Q: What does PBE+D3(BJ) give for a two-dimensional (2D) nanosheet of PdTa2S6 in C2/m (1 layer)?
A: The mean distance to the nearest neighbour is 2.405 Å, the height between the outermost atoms is 3.678 Å, the lattice constant a is 3.249 Å and the lattice constant b is 18.11 Å.

Q: What does DFT (PBEsol) give for AlCoFe2(110) in P4/mmm (7.7 Å film)?
A: The density of states within about 0.2 eV of the Fermi level is 1.011 states/eV per atom, the spin polarisation near the Fermi level is -59.79 % and the largest spin moment on one atom is 2.435 μB.

In experiments on GeO2 (P42/mnm), the volume is 9.22 Å³/atom (diffraction).
Q: What does SevenNet-l3i5+D3(BJ) (machine-learned potential) give for β-quartz GeO2 in P6222?
A: The volume is 16.5 Å³/atom.

Q: What does DFT (PBE) give for In5AlN4As2 in Cm?
A: The mean distance from As to its 4 nearest neighbours is 2.579 Å.